r2SCAN gives HfLi$_{2}$RbCsSe$_{4}$ (P2) a mean high-frequency relative permittivity of 3.704 and a n$_{avg}$ (long-wavelength limit, mean over directions) of 1.925. PBEsol predicts that ordered Na$_{0.25}$Li$_{1.75}$O (Imm2) has a mean high-frequency relative permittivity of 3.077 and a n$_{avg}$ (long-wavelength limit, mean over directions) of 1.754. In experiments on PbTe (Fm-3m), the electronic permittivity is 33 (cubic) and the refractive index is 5.63 (high-frequency optical limit). PBEsol gives rock-salt PbTe (remark: doubtful) a mean high-frequency relative permittivity of 30.35 and a n$_{avg}$ (long-wavelength limit, mean over directions) of 5.509. r2SCAN+D3(BJ)-ATM gives Ac2NOCl (I-4m2) a mean high-frequency relative permittivity of 4.626 and a n$_{avg}$ (long-wavelength limit, mean over directions) of 2.151. Measurements on BaSnO3 (cubic perovskite, Pm-3m) find an electronic permittivity of 4.3 (single crystal, 300 K, spectroscopic ellipsometry) and a refractive index of 2.09 (single crystal, at 600 nm). r2SCAN gives BaSnO3 (Cmcm) a mean high-frequency relative permittivity of 4.246 and a n$_{avg}$ (long-wavelength limit, mean over directions) of 2.061. PBEsol predicts that Mg4PAsI2 (P2/m) (remark: doubtful) has a mean high-frequency relative permittivity of 7.927 and a n$_{avg}$ (long-wavelength limit, mean over directions) of 2.816. r2SCAN+D3(BJ)-ATM predicts that ZnBeTe$_{2}$ (Pmn2$_{1}$) has a mean high-frequency relative permittivity of 7.368 and a n$_{avg}$ (long-wavelength limit, mean over directions) of 2.714. PBEsol gives Ca$_{4}$Li$_{2}$Na$_{2}$SbAsP$_{2}$ (Pm) a mean high-frequency relative permittivity of 6.592 and a n$_{avg}$ (long-wavelength limit, mean over directions) of 2.568.